Simulation summary

Calculations on AlAu6Ni (P4/mmm, #123) with MACE-MPA-0 (machine-learned potential) yield an elastic constant C44 of 31.25 GPa, a maximum zone-centre vibrational frequency of the computational cell of 160.3 1/cm, a Hill-averaged Poisson ratio of 0.415, a longitudinal sound velocity v_l (polycrystalline) of 3.268 km/s, a S-wave velocity of the polycrystalline material of 1.244 km/s and an elastic Debye temperature θ_D of 164.3 K.
With HSE06, we obtain for L12 TiAl3 (Pm-3m) an elastic constant C44 of 80.97 GPa, a Hill-averaged Poisson ratio of 0.227, a longitudinal sound velocity v_l (polycrystalline) of 7.933 km/s, a S-wave velocity of the polycrystalline material of 4.717 km/s and an elastic Debye temperature θ_D of 623.8 K. Experimentally, TiAl3 (I4/mmm) has a Poisson's ratio of 0.196 (ultrasonic pulse echo) and a Debye temperature of 681 K (single crystal, 295 K, from elastic constants, ultrasonic velocities).
With MACE-MPA-0 (machine-learned potential), we obtain for WCo3CuAl3 (P4mm) an elastic constant C44 of 117.9 GPa and a Hill-averaged Poisson ratio of 0.389.
Calculations on Al4LaNb2 (I4/mmm, #139) with MACE-MPA-0 (machine-learned potential) yield an elastic constant C44 of 51.60 GPa, a Hill-averaged Poisson ratio of 0.266, a longitudinal sound velocity v_l (polycrystalline) of 5.879 km/s, a S-wave velocity of the polycrystalline material of 3.319 km/s and an elastic Debye temperature θ_D of 408.8 K.
Calculations on Cr3GaMn2S8 (R-3m, #166) with r²SCAN (remark: not the ground state) yield an elastic constant C44 of 32.14 GPa, a maximum spin magnetic moment on a single atom of 4.300 μB, a Hill-averaged Poisson ratio of 0.319, a longitudinal sound velocity v_l (polycrystalline) of 6.082 km/s, a S-wave velocity of the polycrystalline material of 3.139 km/s and an elastic Debye temperature θ_D of 394.2 K.
Calculations on CaAgAs (P-6m2) with PET-OMAD-S (machine-learned potential) yield an elastic constant C44 of 18.16 GPa, a Hill-averaged Poisson ratio of 0.299, a longitudinal sound velocity v_l (polycrystalline) of 4.153 km/s, a S-wave velocity of the polycrystalline material of 2.225 km/s and an elastic Debye temperature θ_D of 262.9 K. Experimentally, CaAgAs (P-62m) has a Debye temperature of 278 K (single crystal, calorimetric, low-temperature Cp/T fit with T^3 and T^5 terms).
Calculations on CdPtSn (F-43m, #216) with HSE06 yield an elastic constant C44 of 28.11 GPa, a Hill-averaged Poisson ratio of 0.383, a longitudinal sound velocity v_l (polycrystalline) of 3.602 km/s, a S-wave velocity of the polycrystalline material of 1.569 km/s and an elastic Debye temperature θ_D of 189.3 K.
With PBEsol, we obtain for MgHg2STe2 (P3m1) an elastic constant C44 of 11.69 GPa, a Hill-averaged Poisson ratio of 0.352, a longitudinal sound velocity v_l (polycrystalline) of 3.095 km/s, a S-wave velocity of the polycrystalline material of 1.478 km/s and an elastic Debye temperature θ_D of 158.3 K.
With Stillinger-Weber (force field), we obtain for Cd2Se3Te3Zn4 (P3m1, #156) an elastic constant C44 of 22.68 GPa, a Hill-averaged Poisson ratio of 0.311, a longitudinal sound velocity v_l (polycrystalline) of 4.046 km/s, a S-wave velocity of the polycrystalline material of 2.117 km/s and an elastic Debye temperature θ_D of 234.9 K.
With PET-MAD-S 1.6 (machine-learned potential), we obtain for As3GeNb2 (P-4m2, #115) an elastic constant C44 of 57.54 GPa, a Hill-averaged Poisson ratio of 0.256, a longitudinal sound velocity v_l (polycrystalline) of 5.079 km/s, a S-wave velocity of the polycrystalline material of 2.910 km/s and an elastic Debye temperature θ_D of 371.6 K.
With MACE-MPA-0 (machine-learned potential), we obtain for Li2ReSe3 (R-3c, #167) an elastic constant C44 of 48.55 GPa, a Hill-averaged Poisson ratio of 0.244, a longitudinal sound velocity v_l (polycrystalline) of 3.948 km/s, a S-wave velocity of the polycrystalline material of 2.297 km/s and an elastic Debye temperature θ_D of 291.9 K.
Calculations on H6LiMnNa2 (P-3m1, #164) with PBEsol yield an elastic constant C44 of 4.85 GPa, a maximum spin magnetic moment on a single atom of 2.042 μB, a Hill-averaged Poisson ratio of 0.228, a longitudinal sound velocity v_l (polycrystalline) of 4.517 km/s, a S-wave velocity of the polycrystalline material of 2.681 km/s and an elastic Debye temperature θ_D of 396.2 K.
With PBEsol, we obtain for CaMg (Pm-3m, #221) an elastic constant C44 of 26.92 GPa, a Hill-averaged Poisson ratio of 0.269, a longitudinal sound velocity v_l (polycrystalline) of 5.108 km/s, a S-wave velocity of the polycrystalline material of 2.871 km/s and an elastic Debye temperature θ_D of 305.3 K.
With MACE-MPA-0 (machine-learned potential), we obtain for Ge2NiRuSm (I-4m2, #119) an elastic constant C44 of 58.87 GPa, a Hill-averaged Poisson ratio of 0.290, a longitudinal sound velocity v_l (polycrystalline) of 4.443 km/s, a S-wave velocity of the polycrystalline material of 2.415 km/s and an elastic Debye temperature θ_D of 309.4 K.
Calculations on Co2MoRh3 (P-6m2, #187) with PET-OMat-S (machine-learned potential) yield an elastic constant C44 of 97.03 GPa, a Hill-averaged Poisson ratio of 0.274, a longitudinal sound velocity v_l (polycrystalline) of 5.545 km/s, a S-wave velocity of the polycrystalline material of 3.094 km/s and an elastic Debye temperature θ_D of 430.9 K.
Calculations on Ag8Al (I4/mmm, #139) with PET-OMAD-S (machine-learned potential) yield an elastic constant C44 of 50.60 GPa, a Hill-averaged Poisson ratio of 0.348, a longitudinal sound velocity v_l (polycrystalline) of 4.065 km/s, a S-wave velocity of the polycrystalline material of 1.960 km/s and an elastic Debye temperature θ_D of 258.0 K.
Calculations on InLi3 (I4/mmm, #139) (same cell size and shape as Pd3In) with rev-vdW-DF2 yield an elastic constant C44 of 41.12 GPa.
With PET-OMat-S (machine-learned potential), we obtain for KLiPRb (P63mc, #186) (remark: doubtful: it relaxed to a cell whose proportions differ from the given one's by over 8%) an elastic constant C44 of 5.54 GPa, a Hill-averaged Poisson ratio of 0.223, a longitudinal sound velocity v_l (polycrystalline) of 3.042 km/s, a S-wave velocity of the polycrystalline material of 1.817 km/s and an elastic Debye temperature θ_D of 185.9 K.
With PET-OMAD-S (machine-learned potential), we obtain for Al7P2AsSb4 (R3m) an elastic constant C44 of 26.81 GPa, a Hill-averaged Poisson ratio of 0.285, an estimated Vickers hardness (empirical correlation) of 4.474 GPa, a longitudinal sound velocity v_l (polycrystalline) of 5.107 km/s, a S-wave velocity of the polycrystalline material of 2.801 km/s and an elastic Debye temperature θ_D of 315.8 K.
With bond-order (force field), we obtain for ordered Cd0.375Zn0.625Te (R3m, #160) an elastic constant C44 of 19.03 GPa, a Hill-averaged Poisson ratio of 0.328, a longitudinal sound velocity v_l (polycrystalline) of 3.381 km/s, a S-wave velocity of the polycrystalline material of 1.713 km/s and an elastic Debye temperature θ_D of 184.5 K.
Calculations on LiOsCl6 (R-3) with SevenNet-0 (machine-learned potential) yield an elastic constant C44 of 7.55 GPa, a Hill-averaged Poisson ratio of 0.308, a longitudinal sound velocity v_l (polycrystalline) of 2.784 km/s, a S-wave velocity of the polycrystalline material of 1.466 km/s and an elastic Debye temperature θ_D of 170.6 K.
With SG4, we obtain for Pd3Si (Pm-3m, #221) an elastic constant C44 of 97.54 GPa, a Hill-averaged Poisson ratio of 0.339, a longitudinal sound velocity v_l (polycrystalline) of 5.489 km/s, a S-wave velocity of the polycrystalline material of 2.708 km/s and an elastic Debye temperature θ_D of 376.7 K.
With PET-MAD-S 1.6+D3(BJ) (machine-learned potential), we obtain for ordered Ba0.5Sr0.5S0.5Te0.5 (R3m, #160) an elastic constant C44 of 33.92 GPa, a Hill-averaged Poisson ratio of 0.248, a longitudinal sound velocity v_l (polycrystalline) of 3.995 km/s, a S-wave velocity of the polycrystalline material of 2.312 km/s and an elastic Debye temperature θ_D of 235.1 K.
Calculations on Cr2Ru3Ga (P4/mmm) with SevenNet-0 (machine-learned potential) yield an elastic constant C44 of 46.66 GPa, a Hill-averaged Poisson ratio of 0.404, a longitudinal sound velocity v_l (polycrystalline) of 5.601 km/s, a S-wave velocity of the polycrystalline material of 2.250 km/s and an elastic Debye temperature θ_D of 320.6 K.